First-principles data

Calculations on Co2MoSi3 (P-4m2) with PET-OMat-S (machine-learned potential) yield a volume of 13.6 Å³ per atom.
Calculations on AsS (C2/m) with r2SCAN+D3(BJ) (remark: doubtful: it relaxed to a cell whose proportions differ from the given one's by over 8%) yield a volume of 24.3 Å³ per atom. In experiments on AsS (P21/c), the volume is 24.90 Å³/atom (296 K, diffraction).